Computed values

NbWC [Pmn21]
functional: PET-OMAD-S (machine-learned potential)
remark: without LO-TO splitting
highest zone-center phonon frequency: 673 cm⁻¹

SrFI [P4/nmm]
functional: DFT-PBEsol
remark: without LO-TO splitting
highest zone-center phonon frequency: 289 cm⁻¹

CaZn2As2 [P-3m1], at 6 GPa
functional: DFT-PBEsol
remark: without LO-TO splitting
highest zone-center phonon frequency: 238 cm⁻¹

barium indium tantalate (Ba₂InTaO₆) [Fm3̄m]
functional: DFT-PBEsol
remark: without LO-TO splitting
highest zone-center phonon frequency: 816 cm⁻¹

rock-salt HfC [Fm-3m], +1.5% shear strain between [001] and [110]
functional: DFT-r2SCAN
remark: without LO-TO splitting
highest zone-center phonon frequency: 425 cm⁻¹

B2 ScAg [Pm3̄m]
functional: DFT-PBEsol
remark: without LO-TO splitting
highest zone-center phonon frequency: 168 cm⁻¹

niobium tantalum carbide (NbTa₂C₃) [P3̄m1]
functional: DFT-r2SCAN
remark: without LO-TO splitting
highest zone-center phonon frequency: 664 cm⁻¹

cubic boron monophosphide, 12 GPa
functional: DFT-PBEsol
remark: without LO-TO splitting
highest zone-center phonon frequency: 862 cm⁻¹
experiment: BP (zinc blende, F-43m) at ambient pressure: highest zone-centre phonon 794 cm⁻¹ (300 K, Raman scattering)

calcium carbodiimide (CaCN₂) [R3̄m], +0.75% equibiaxial strain in (0001)
functional: WC
remark: without LO-TO splitting
highest zone-center phonon frequency: 2053 cm⁻¹
experiment: unstrained CaCN2 (R-3m): highest zone-centre phonon 2031 cm⁻¹ (powder, IR absorption)

rutile rhodium(IV) oxide
functional: DFT-PBEsol
remark: without LO-TO splitting
highest zone-center phonon frequency: 738 cm⁻¹

L1₁-ordered PtCu
functional: DFT-r2SCAN
remark: without LO-TO splitting
highest zone-center phonon frequency: 241 cm⁻¹

hafnium tungsten titanium carbide (HfWTiC₃) [P3m1]
functional: PET-OMAD-S (machine-learned potential)
remark: without LO-TO splitting
highest zone-center phonon frequency: 696 cm⁻¹

AuCu3-type ScGa₃, -2.25% (111) biaxial strain, out-of-plane dimension fixed
functional: DFT-PBE
remark: without LO-TO splitting
highest zone-center phonon frequency: 263 cm⁻¹

zirconium titanium tantalum nitride (ZrTi₂TaN₄) [P4mm]
functional: DFT-PBEsol
remark: without LO-TO splitting
highest zone-center phonon frequency: 618 cm⁻¹

wurtzite ZnS [P63mc], started as wurtzite
functional: PET-OMAD-S (machine-learned potential)
remark: without LO-TO splitting
highest zone-center phonon frequency: 337 cm⁻¹
experiment: ZnS (F-43m): highest zone-centre phonon 277 cm⁻¹ (Raman scattering at room temperature)

antifluorite dirubidium selenide [Fm3̄m]
functional: DFT-PBEsol
remark: without LO-TO splitting
highest zone-center phonon frequency: 100 cm⁻¹